* Fe2I5Br (Cm): DFT (r2SCAN) calculated bandgap 0.55 eV
* Ga4C2SSe (I-4): DFT (r2SCAN) calculated bandgap 1.78 eV
* Pd3Cu7 (C2/m), +2.4% uniaxial strain along [001]: DFT-PBEsol calculated bandgap 0.00 eV
* PtAgF6 (R-3), uniaxially strained by +3% along [1-100], zero transverse strain: DFT (LDA) calculated bandgap 0.00 eV
* Fe5Cd (Cmmm), on the lattice of Fe5Zn: BEEF-vdW calculated bandgap 0.00 eV
* Pd3Au2Ga2 (C2/m), uniaxial strain ∥ [001]: -1%: vdW-DF2 calculated bandgap 0.00 eV
* AlCo2Cu5 (C2/m): PBEsol+DMFT calculated bandgap 0.00 eV
* TaNb2Co2Al7 (Cm): DFT-PBEsol calculated bandgap 0.00 eV
* MnPtS2 (R-3m), spins antiparallel between neighbouring (0001) planes: mBEEF calculated bandgap 0.00 eV
* BaSnCuSe3 (P21/m), (010) in-plane biaxial strain of -1%: hybrid DFT (HSE06) calculated bandgap 0.00 eV
* Ca4FeNi2C5 (C2/m): DFT (r2SCAN) (remark: not the ground state) calculated bandgap 0.00 eV
* N (P-1), uniaxial strain ∥ [010]: -1.5%: HSE06+D3(BJ) calculated bandgap 8.89 eV; vs observed: N2 (Pa-3): optical gap = 8.5 eV (film, 6 K, VUV absorption)
* TiRh4ZnCdAl (P4mm), +3% uniaxial strain along [001]: DFT (r2SCAN) calculated bandgap 0.00 eV
* Na2SrSe2 (P-3m1): r2SCAN0 calculated bandgap 4.34 eV
* AuPF6 (Fm-3m): DSH calculated bandgap 7.00 eV
* stannite Cu2CdSnS4: PBEsol+D3(BJ) (remark: doubtful: the gap is so narrow that the bands may be crossed or inverted) calculated bandgap 0.11 eV; vs observed: band gap = 1.4 eV (tetragonal)
* SrMnSn (P4/nmm), under an applied pressure of 2 GPa: PBEsol+DMFT calculated bandgap 0.00 eV
* NaSnBr3 (P1): hybrid DFT (HSE06) calculated bandgap 2.88 eV
* Al6C3N2 (R-3m), under an applied pressure of 6 GPa: hybrid DFT (HSE06) calculated bandgap 0.20 eV
* ZrPt2Se6 (P-31m): r2SCAN+D3(BJ) calculated bandgap 0.86 eV
* Zr4Pd5In (P4/mmm), uniaxial strain ∥ [110]: +2%: hybrid DFT (HSE06) calculated bandgap 0.00 eV
* Ba4PbBr10 (I4/m): PBE0 calculated bandgap 5.51 eV
* Cu4P3Te4 (P-1): hybrid DFT (HSE06) calculated bandgap 1.16 eV
* MgPd3 (Pmmn): DFT (LDA) calculated bandgap 0.00 eV